First-principles data

1. Zr3GeO8 (I-42m): r2SCAN meta-GGA dω/dP of the highest-frequency Γ-point mode 3.24 cm⁻¹ per GPa, Grüneisen parameter γ of the highest Γ-point mode 0.92, dω/dP of the highest Raman-active mode 3.24 cm⁻¹ per GPa, min. mode Gruneisen parameter at Γ (wavenumbers over 50 cm⁻¹) -0.07, hydrostatic bulk modulus 217 GPa
2. cubic elpasolite Cs₂NaTmCl₆: r2SCAN meta-GGA dω/dP of the highest-frequency Γ-point mode 13.27 cm⁻¹ per GPa, Grüneisen parameter γ of the highest Γ-point mode 1.01, dω/dP of the highest-frequency Raman mode 13.27 cm⁻¹ per GPa, min. mode Gruneisen parameter at Γ (wavenumbers over 50 cm⁻¹) 0.33, hydrostatic bulk modulus 22 GPa, highest zone-centre vibrational wavenumber excluding the longitudinal-optical (LO) shift 291 1/cm
3. Ag₂SiS₃ (Cmc2₁, no. 36): r2SCAN meta-GGA dω/dP of the highest-frequency Γ-point mode 7.93 cm⁻¹ per GPa, Grüneisen parameter γ of the highest Γ-point mode 0.76, dω/dP of the highest Raman-active mode 7.93 cm⁻¹ per GPa, min. mode Gruneisen parameter at Γ (wavenumbers over 50 cm⁻¹) 0.38, hydrostatic bulk modulus 54 GPa, highest zone-centre vibrational wavenumber excluding the longitudinal-optical (LO) shift 569 1/cm
4. MoAlGe (Fdd2, no. 43): r2SCAN meta-GGA dω/dP of the highest-frequency Γ-point mode 3.29 cm⁻¹ per GPa, Grüneisen parameter γ of the highest Γ-point mode 1.47, dω/dP of the highest Raman-active mode 3.29 cm⁻¹ per GPa, min. mode Gruneisen parameter at Γ (wavenumbers over 50 cm⁻¹) 0.90, hydrostatic bulk modulus 173 GPa, highest zone-centre vibrational wavenumber excluding the longitudinal-optical (LO) shift 387 1/cm
5. Hf₂Zr₃Ge₂Sb₂ (Cmcm, no. 63): r2SCAN+rVV10 dω/dP of the highest-frequency Γ-point mode 3.29 cm⁻¹ per GPa, Grüneisen parameter γ of the highest Γ-point mode 1.48, dω/dP of the highest Raman-active mode 2.97 cm⁻¹ per GPa, min. mode Gruneisen parameter at Γ (wavenumbers over 50 cm⁻¹) 0.97, hydrostatic bulk modulus 130 GPa, highest zone-centre vibrational wavenumber excluding the longitudinal-optical (LO) shift 288 1/cm
6. DyCo₂Ge₂ (I4/mmm, no. 139): GGA-PBEsol dω/dP of the highest-frequency Γ-point mode 3.48 cm⁻¹ per GPa, Grüneisen parameter γ of the highest Γ-point mode 1.62, dω/dP of the highest Raman-active mode 3.48 cm⁻¹ per GPa, min. mode Gruneisen parameter at Γ (wavenumbers over 50 cm⁻¹) 1.18, hydrostatic bulk modulus 145 GPa, highest zone-centre vibrational wavenumber excluding the longitudinal-optical (LO) shift 312 1/cm
7. MgMo₂O₄ (Fd3̄m, no. 227): r2SCAN+U dω/dP of the highest-frequency Γ-point mode 6.08 cm⁻¹ per GPa, Grüneisen parameter γ of the highest Γ-point mode 1.55, dω/dP of the highest Raman-active mode 6.08 cm⁻¹ per GPa, min. mode Gruneisen parameter at Γ (wavenumbers over 50 cm⁻¹) -0.84, hydrostatic bulk modulus 158 GPa, highest zone-centre vibrational wavenumber excluding the longitudinal-optical (LO) shift 616 1/cm
8. murdochite-type Ni₆MnO₈: r2SCAN+U dω/dP of the highest-frequency Γ-point mode 1.54 cm⁻¹ per GPa, Grüneisen parameter γ of the highest Γ-point mode 0.48, dω/dP of the highest Raman-active mode 1.54 cm⁻¹ per GPa, min. mode Gruneisen parameter at Γ (wavenumbers over 50 cm⁻¹) 0.47, hydrostatic bulk modulus 185 GPa, highest zone-centre vibrational wavenumber excluding the longitudinal-optical (LO) shift 598 1/cm
9. NdIrGe (Pnma, no. 62): r2SCAN meta-GGA dω/dP of the highest-frequency Γ-point mode 4.61 cm⁻¹ per GPa, Grüneisen parameter γ of the highest Γ-point mode 2.52, dω/dP of the highest Raman-active mode 4.61 cm⁻¹ per GPa, hydrostatic bulk modulus 118 GPa, highest zone-centre vibrational wavenumber excluding the longitudinal-optical (LO) shift 216 1/cm, hardening of the highest Raman-active phonon for 1% linear compression 16.3 1/cm
10. InGeTe (R3̄m, no. 166): GGA-PBEsol dω/dP of the highest-frequency Γ-point mode 3.78 cm⁻¹ per GPa, Grüneisen parameter γ of the highest Γ-point mode 0.35, dω/dP of the highest Raman-active mode 3.78 cm⁻¹ per GPa, min. mode Gruneisen parameter at Γ (wavenumbers over 50 cm⁻¹) 0.29, hydrostatic bulk modulus 23 GPa, highest zone-centre vibrational wavenumber excluding the longitudinal-optical (LO) shift 249 1/cm
11. TiGeO₄ (Cmmm, no. 65): r2SCAN meta-GGA dω/dP of the highest-frequency Γ-point mode 5.25 cm⁻¹ per GPa, Grüneisen parameter γ of the highest Γ-point mode 1.50, dω/dP of the highest Raman-active mode 5.25 cm⁻¹ per GPa, min. mode Gruneisen parameter at Γ (wavenumbers over 50 cm⁻¹) -4.02, hydrostatic bulk modulus 236 GPa, highest zone-centre vibrational wavenumber excluding the longitudinal-optical (LO) shift 826 1/cm
12. Mo₂Si (Fddd, no. 70): r2SCAN meta-GGA dω/dP of the highest-frequency Γ-point mode 3.28 cm⁻¹ per GPa, Grüneisen parameter γ of the highest Γ-point mode 1.69, dω/dP of the highest Raman-active mode 3.28 cm⁻¹ per GPa, min. mode Gruneisen parameter at Γ (wavenumbers over 50 cm⁻¹) 0.97, hydrostatic bulk modulus 260 GPa, highest zone-centre vibrational wavenumber excluding the longitudinal-optical (LO) shift 506 1/cm
13. MgCr₂O₄ (Fd3̄m, no. 227): r2SCAN+U dω/dP of the highest-frequency Γ-point mode 4.62 cm⁻¹ per GPa, Grüneisen parameter γ of the highest Γ-point mode 1.27, dω/dP of the highest Raman-active mode 4.62 cm⁻¹ per GPa, min. mode Gruneisen parameter at Γ (wavenumbers over 50 cm⁻¹) -0.22, hydrostatic bulk modulus 187 GPa, highest zone-centre vibrational wavenumber excluding the longitudinal-optical (LO) shift 682 1/cm; vs expt.: highest zone-centre phonon = 684 cm⁻¹ (single crystal, Raman)
14. CaPt₃ (Pm3̄m, no. 221): r2SCAN meta-GGA dω/dP of the highest-frequency Γ-point mode 2.98 cm⁻¹ per GPa, Grüneisen parameter γ of the highest Γ-point mode 1.81, min. mode Gruneisen parameter at Γ (wavenumbers over 50 cm⁻¹) 1.81, hydrostatic bulk modulus 160 GPa